crystal, symmetry, case, functional, remark, result, experimental value
1T-tantalum disulfide, -, -, optB86b-vdW, -, net magnetization 0.00 μ_B/atom, -
BiCd2AlO6 (10-17) surface, #146, -, r²SCAN+rVV10, -, surface energy γ 1.16 J/m², -
rhombohedral bismuth, -, "neutral vacancy (VBi), Bi-rich regime", r2SCAN meta-GGA, -, defect formation enthalpy ΔH_f 1.48 eV, "Bi (rhombohedral, R-3m): vacancy formation energy 0.35 eV"
Ti2As, I4/mmm, -, r2SCAN meta-GGA, -, calculated band gap E_g 0.00 eV, -
AlSe, R3m, -, HSE06 hybrid DFT, -, calculated direct band gap 2.84 eV; calculated E_g^SOC 1.79 eV, -
NaTa3O8, #72, -, r2SCAN meta-GGA, -, bulk modulus K 216 GPa, -
LiPd7, #225, -, r2SCAN meta-GGA, -, D_calc 10.68 g/cm3; decomposition energy ΔE_d (compound minus competing phases) -17 meV atom⁻¹; atomization energy per atom 3.94 eV per atom; N(E_F) 1.10 per eV per atom, -
iron(II) titanate (FeTiO3), #2, -, r²SCAN+U, -, volume 10.6 Å³ per atom, FeTiO3 (R-3): volume 10.53 Å³/atom (diffraction)
Sr5Ta4O15, #164, -, r2SCAN meta-GGA, -, net magnetization 0.00 μ_B/atom, -
TaRh4Al5, #123, -, r2SCAN meta-GGA, -, formation enthalpy -0.98 eV per atom, -
rock-salt lead telluride (311) surface, -, -, r2SCAN meta-GGA, -, surface energy γ 0.30 J/m², -
Gd2W4O15, #14, aluminum interstitial (Al_{i}), r2SCAN meta-GGA, -, voltage on addition of one Al atom -0.01 V; change in cell volume induced by one extra aluminum atom -7.5 Å3; total magnetic moment of the cell with one extra Al atom relative to the pristine cell 1 μ_B, -
CaPdF6, #148, -, r2SCAN meta-GGA, -, bulk modulus K 22 GPa, -
LaAuIn, #189, -, r²SCAN+rVV10, -, formation enthalpy -0.86 eV per atom, -
Fe3GaSi2, P-3m1, -, r2SCAN meta-GGA, 99% if the elements aren't told apart, fractional area of the dominant set of symmetry-equivalent faces on the Wulff polyhedron 50 %, -
Ra5Nb4O15, #164, -, HSE06 hybrid DFT, -, calculated direct band gap 4.17 eV, -
V8Ga, #12, helium interstitial (He_{i}), r2SCAN meta-GGA, -, binding energy of an extra helium atom to the host lattice -3.38 eV; change in cell volume induced by one extra helium atom 5.3 Å3; total magnetic moment of the cell with one extra He atom relative to the pristine cell 0.91 μ_B, -
CuGa2AsS2 (001) surface, #119, slab: large, the study of adsorption in HSE06 (starting from r²SCAN's structures), -, adsorption energy E_ads of O at the HSE06 level 2.13 eV; adsorption energy E_ads of S at the HSE06 level 1.38 eV; E_ads(O) − E_ads(S) (HSE06) 0.753 eV, -
rutile SnO2, P42/mnm, start: r²SCAN, GW (G₀W₀@r²SCAN), -, calculated band gap E_g 3.41 eV, band gap 3.5 eV (approximate)
KAg2BiS3, #2, "neutral bismuth vacancy (VBi), Bi-rich regime", r²SCAN+rVV10, -, defect formation enthalpy ΔH_f 2.56 eV, -
byströmite (magnesium antimonate), -, -, r2SCAN meta-GGA, -, D_calc 5.99 g/cm3; decomposition energy ΔE_d (compound minus competing phases) -139 meV atom⁻¹; atomization energy per atom 4.60 eV per atom, "density 5.99 g/cm³ (byströmite, calculated from X-ray cell)"
Ag8Al3 (113) surface, #12, -, r2SCAN meta-GGA, -, work function Φ 4.64 eV, -
GaAlP2, P-4m2, -, r2SCAN meta-GGA, -, D_calc 3.22 g/cm3; decomposition energy ΔE_d (compound minus competing phases) 4 meV atom⁻¹; atomization energy per atom 3.93 eV per atom, -
Ti2AlO, #194, -, HSE06 hybrid DFT, -, calculated band gap E_g 0.00 eV, -